Mg3Ga2O6 (space group #160) / AK13 / orientationally averaged electronic relative permittivity εr,∞: 3.037 / isotropically averaged refractive index n(λ → ∞): 1.743 / ne − no: -0.070
Sr2Al3GaS4Se4 (space group Pm) / r²SCAN / orientationally averaged electronic relative permittivity εr,∞: 4.699 / isotropically averaged refractive index n(λ → ∞): 2.168
Ca3N2 (space group #167) / GGA-PBEsol (remark: doubtful) / orientationally averaged electronic relative permittivity εr,∞: 6.875 / isotropically averaged refractive index n(λ → ∞): 2.622
BaBi2B2O7 (space group #155) / GGA-PBEsol / orientationally averaged electronic relative permittivity εr,∞: 4.458 / isotropically averaged refractive index n(λ → ∞): 2.111 / ne − no: -0.297
Be2CdZn3Te6 (space group #156), +4.5% shear strain between [1-100] and [11-20] / r²SCAN+D3(BJ)-ATM / orientationally averaged electronic relative permittivity εr,∞: 7.495 / isotropically averaged refractive index n(λ → ∞): 2.738
Ga3PO7 (space group #160) / r²SCAN+D4 / orientationally averaged electronic relative permittivity εr,∞: 3.203 / isotropically averaged refractive index n(λ → ∞): 1.790 / ne − no: 0.015
BaSrAuSb (space group F-43m) / GGA-PBEsol (remark: doubtful) / orientationally averaged electronic relative permittivity εr,∞: 23.12 / isotropically averaged refractive index n(λ → ∞): 4.808
Rb4HIBr2 (space group #10) / PBEsol+D3(BJ) / orientationally averaged electronic relative permittivity εr,∞: 2.685 / isotropically averaged refractive index n(λ → ∞): 1.639
Ba3SiO5 (space group I4/mcm) / GGA-PBEsol / orientationally averaged electronic relative permittivity εr,∞: 3.898 / isotropically averaged refractive index n(λ → ∞): 1.974 / ne − no: -0.015
K2TlPBr6 (space group #148) / GGA-PBEsol (remark: doubtful) / orientationally averaged electronic relative permittivity εr,∞: 5.485 / isotropically averaged refractive index n(λ → ∞): 2.342
SrSnSeO6 (space group #149), on the lattice of SrSnTeO6 / DFT-LDA / orientationally averaged electronic relative permittivity εr,∞: 3.678 / isotropically averaged refractive index n(λ → ∞): 1.918 / ne − no: -0.232
ScTaO4 (space group #15) / GGA-PBEsol / orientationally averaged electronic relative permittivity εr,∞: 5.367 / isotropically averaged refractive index n(λ → ∞): 2.317
Cs2SI3ClBr2 (space group #42) / r²SCAN (remark: doubtful) / orientationally averaged electronic relative permittivity εr,∞: 4.869 / isotropically averaged refractive index n(λ → ∞): 2.207
zinc-blende BeSe (space group F-43m), at 10 GPa / SOGGA11 / orientationally averaged electronic relative permittivity εr,∞: 6.407 / isotropically averaged refractive index n(λ → ∞): 2.531 / ne − no: 0.000; vs experiment: BeSe (F-43m) at ambient pressure: electronic permittivity = 6.1
ScAgF4 (space group #123) / r²SCAN / orientationally averaged electronic relative permittivity εr,∞: 2.872 / isotropically averaged refractive index n(λ → ∞): 1.695 / ne − no: 0.012
RbK3Zn2Se4 (space group #8) / GGA-PBEsol / orientationally averaged electronic relative permittivity εr,∞: 4.400 / isotropically averaged refractive index n(λ → ∞): 2.098
Sr2ScSbO6 (space group #12) / r²SCAN / orientationally averaged electronic relative permittivity εr,∞: 3.896 / isotropically averaged refractive index n(λ → ∞): 1.974
LuYO3 (space group P2/m) / r²SCAN / orientationally averaged electronic relative permittivity εr,∞: 4.166 / isotropically averaged refractive index n(λ → ∞): 2.041
CsSrH2F (space group #123), +3% biaxial strain in the (001) plane / GGA-PBEsol / orientationally averaged electronic relative permittivity εr,∞: 2.972 / isotropically averaged refractive index n(λ → ∞): 1.724 / ne − no: -0.026
RbK2Cu3As2 (space group #166) / GGA-PBEsol (remark: doubtful) / orientationally averaged electronic relative permittivity εr,∞: 8.070 / isotropically averaged refractive index n(λ → ∞): 2.841
Ca2Mg2PAsI2 (space group #10) / N12 (remark: doubtful) / orientationally averaged electronic relative permittivity εr,∞: 7.388 / isotropically averaged refractive index n(λ → ∞): 2.718
Sr3SiO5 (space group #140) / r²SCAN+D3(BJ) / orientationally averaged electronic relative permittivity εr,∞: 3.274 / isotropically averaged refractive index n(λ → ∞): 1.809 / ne − no: -0.003; vs experiment: Sr3SiO5 (P4/ncc): refractive index = 1.795 (at 589 nm, greatest principal value)
CsRbMg2Cl6 (space group Fm-3m) / r²SCAN / orientationally averaged electronic relative permittivity εr,∞: 2.784 / isotropically averaged refractive index n(λ → ∞): 1.669 / ne − no: 0.000
Mg3PBr3 (space group #6), on the lattice of Mg3PCl3 / PBEsol+D3(BJ) / orientationally averaged electronic relative permittivity εr,∞: 4.034 / isotropically averaged refractive index n(λ → ∞): 2.009